Task: estimate the HSE06 result for Ta3CuO8 (space group Ibam).
Answer: computed E_gap 2.56 eV

Task: estimate the r2SCAN result for Hf3CN (space group R-3).
Answer: computed E_gap 0.00 eV

Q: What does r2SCAN+rVV10 give for Cs2GeSbOS3I (space group P2_1)?
A: The computed E_gap is 3.00 eV.

When CaMg2N2 (P-3m1) is measured, the band gap is 3.2 eV (trigonal P-3m1, powder, 300 K, diffuse reflectance).
Q: What does evGW0 give for calcium magnesium nitride (space group P-3m1)?
A: The computed E_gap is 3.92 eV.

Q: What does HSE06 give for ULi4O2N2 (space group Im-3m)?
A: The computed E_gap is 1.78 eV.

Experiment gives NaTaO3 (orthorhombic, Pnma) a band gap of 4.1 eV (direct).
Q: What does HSE06 give for sodium tantalum oxide (space group R-3c)?
A: The computed E_gap is 4.18 eV.

Q: What does HSE06 give for NOF6B (space group P1)?
A: The computed E_gap is 4.06 eV.

Task: estimate the HSE06 result for Sc3ZnMgSbS8 (space group Pmm2).
Answer: computed E_gap 1.24 eV

Q: What does HSE06 give for Na5RhTi2Se8 (space group C2/m)?
A: The computed E_gap is 0.67 eV.

Task: estimate the HSE06 with spin-orbit coupling result for AuSbSe (space group Pca2_1).
Answer: computed E_gap 0.68 eV

Q: What does r2SCAN+U give for GeVO3 (space group R-3)?
A: The computed E_gap is 1.69 eV.

Task: estimate the HSE06 result for β-Y2Si2O7 (space group C2/m).
Answer: computed E_gap 6.60 eV

Q: What does HSE06 give for CuPd3O4 (space group Pmna)?
A: The computed E_gap is 1.75 eV.

Task: estimate the DD-r2SCANH with spin-orbit coupling result for CsXeF5 (space group Pnma).
Answer: computed E_gap 7.34 eV

Q: What does r2SCAN give for CaPtSn2O6 (space group Cmmm)?
A: The computed E_gap is 0.10 eV.

Task: estimate the HSEsol result for ScHgCsSeS2 (space group Cmcm).
Answer: computed E_gap 2.53 eV